Y3GaO6 (Cmc21): calculated and measured properties

### Band gap
| source | value | notes |
|---|---|---|
| expt. | 5.49 eV | powder, UV-visible absorption |
| PBE0 | 6.21 eV | calculated |
| DD-RSH-CAM | 6.81 eV | calculated |
| an optimally tuned hybrid with spin-orbit coupling | 6.31 eV | calculated |
| HSEsol | 5.35 eV | calculated |
| LDA | 3.65 eV | calculated |
| r2SCAN | 4.42 eV | calculated |
| mBJ | 5.96 eV | calculated |
| HSE06 | 5.45 eV | calculated |
| DD-r2SCANH | 6.48 eV | calculated |
| GW (G₀W₀@r2SCAN) | 6.03 eV | calculated |
| G₀W₀@r2SCAN | 6.03 eV | calculated |
| PBEsol | 3.72 eV | calculated |
| GW (G₀W₀@HSE06) | 6.46 eV | calculated |
| PBE | 3.88 eV | calculated |

### Thermal expansion at 300 K
| source | value | notes |
|---|---|---|
| expt. | 10.7 10⁻⁶/K | polycrystal, 69.98% dense, 295 to 1273 K, dilatometry |
| r2SCAN, quasi-harmonic to first order | 8.5 10⁻⁶/K | calculated |
| r2SCAN | 8.1 10⁻⁶/K | calculated |